Computed values

- TlAt in Fm-3m, (001) surface, 7.0 Å film: HSE06 (remark: doubtful: the k-points may have missed a band edge, or a crossing of bands) calculated E_g (direct) 2.933 eV
- trigonal CoCl3 in P-31m, trigonal: r²SCAN+rVV10 calculated E_g (direct) 1.718 eV
- Sn2PtS6 in C2/m, sheet, 1 layer: rev-vdW-DF2 calculated E_g (direct) 1.944 eV
- YTaO4 in Pmn21, (110) surface, 9.7 Å film: PBEsol (remark: doubtful: the cells may differ in a second way, such as a distortion that only some of them made, so their differences needn't come from the stated change) calculated E_g (direct) 3.115 eV; vs lab value: bulk YTaO4 (C2/c): optical gap 5.0 eV (single crystal, absorption edge from Tauc plots of polarized transmittance)
- CsAuF6 in R-3m, (11-20) surface, 12.1 Å film: HSE12 calculated E_g (direct) 5.155 eV
- monoclinic SrGaTaO5 (110) in C2/c, monoclinic, 10.4 Å thick film: N12-SX calculated E_g (direct) 5.544 eV
- BaCaAsF in P4/nmm, (101) surface, 8.4 Å film: HSE06 (remark: doubtful: the cells may differ in a second way, such as a distortion that only some of them made, so their differences needn't come from the stated change) calculated E_g (direct) 2.064 eV
- tetragonal K5AuI4 (100) in I4/mmm, tetragonal, 9.8 Å thick film: HSE06 calculated E_g (direct) 3.384 eV